Crystal	Symmetry	Case	Functional	Remark	Result	observed
AlB$_{5}$P$_{6}$	Cm	-	GFN1-xTB (tight binding)	-	isotropic shear modulus μ (Hill approximation) 93.95 GPa; aggregate Young's modulus Y (VRH) 228.7 GPa; Poisson's ratio (Voigt–Reuss–Hill average) 0.217; Vickers hardness (empirical model) 14.19 GPa; polycrystalline longitudinal sound velocity 9.733 km s⁻¹; polycrystalline transverse sound velocity 5.850 km s⁻¹	-
simple cubic Sb	-	-	LAK	-	volume per atom 32 A^3/atom	volume 31.55 Å³/atom (diffraction)
Zr$_{2}$CN	R$\bar{3}$m	+1.5% (0001) biaxial strain, out-of-plane dimension fixed	DFT-PBEsol	-	⟨d$_{NN}$⟩ 2.329 Å; minimum distance from C to its nearest neighbors 2.326 Å; maximum first-shell C–neighbour separation r$_{max}$ 2.326 Å	-
vysotskite (PdS)	P4$_{2}$/m	at 6 GPa	DFT-PBE	-	volume per atom 17 A^3/atom	PdS (P42/m) at ambient pressure: volume 17.08 Å³/atom (diffraction)
ordered Ga$_{0.125}$Al$_{0.875}$N	P4/mmm	-	PET-OMat-S (machine-learned potential)	-	volume per atom 9 A^3/atom	-
ScN	P63mc	on the lattice of InN	PW91	without LO-TO splitting	highest optical phonon frequency at Γ 497 cm^-1	ScN (Fm-3m): highest zone-centre phonon 340.7 cm⁻¹ (film, spectroscopic ellipsometry)
GeI$_{2}$	-	two-dimensional crystal	revPBE	-	valence band maximum below the vacuum level 6.0 eV	-
barium manganese oxide (Ba$_{3}$Mn$_{2}$O$_{8}$)	R$\bar{3}$m	-	DFT-PBEsol	-	heat of formation -2.4 eV/atom	-